Compound; Symmetry; expt.; Method; Theoretical minimum direct band gap [eV]
CdGa2AsPO7; R3, #146; -; AM05; 2.526
gallium(III) sulfide; R-3c, #167; Ga2S3 (monoclinic, Cc): band gap = 3.05 eV (single crystal, 300 K, thermoreflectance); DFT-HSE06; 1.761